Formula  Space group  System  Method  Remark  Result  lab value
ScIrGa  Pnma  -  DFT-r2SCAN  -  bulk modulus 147 GPa  -
Li4Ti5V6S24  R-3  -  DFT-r2SCAN  the magnetic order is undecided  maximum on-site magnetic moment 1.05 μB; volume magnetization μ0M 0.10 T; magnitude of the spin polarization at the Fermi level 99 %; energy advantage of parallel spin alignment over the best alternative arrangement 2 meV per magnetic atom  -
CsMnI3  P63/mmc, #194  -  DFT-PBE  -  maximum on-site magnetic moment 4.40 μB; volume magnetization μ0M 0.00 T; energy advantage of parallel spin alignment over the best alternative arrangement -46 meV per magnetic atom  ordered moment 3.7 μB (for Mn, at a low temperature, by neutron scattering)
CrCoB2  Amm2, #38  -  DFT-PBEsol  -  ΔHf -0.44 eV/atom  -
CaCdMn2O6  Pmn21  -  DFT-r2SCAN  -  maximum on-site magnetic moment 2.43 μB; volume magnetization μ0M 0.00 T; energy advantage of parallel spin alignment over the best alternative arrangement -27 meV per magnetic atom  -
Ca2MnSbO6  P-1, #2  -  r2SCAN+U  -  ΔHf -2.54 eV/atom  -
Ba3Al5  R-3m, #166  -  DFT-r2SCAN  -  cell volume per atom 29.1 Å³/atom  -
CsCdBS3  Aem2  -  DFT-r2SCAN  -  magnetic moment per atom 0.00 Bohr magnetons per atom  -
CuCdBS3  P1  -  HSEsol  -  computed E_gap 2.64 eV  -
Rb3(OH)3·2H2O  Cm, #8  -  DFT-HSE06  -  computed E_gap 4.94 eV  -
LiLuGe2O6  P-31c, #163  gap: HSE06, wavelength: 589, thickness: 500  DFT-r2SCAN  -  computed Kane energy parameter of the lowest vertical band-to-band transition 0.00 eV  -
RhPdPt2  P4/mmm  -  DFT-r2SCAN  -  cell volume per atom 14.8 Å³/atom  -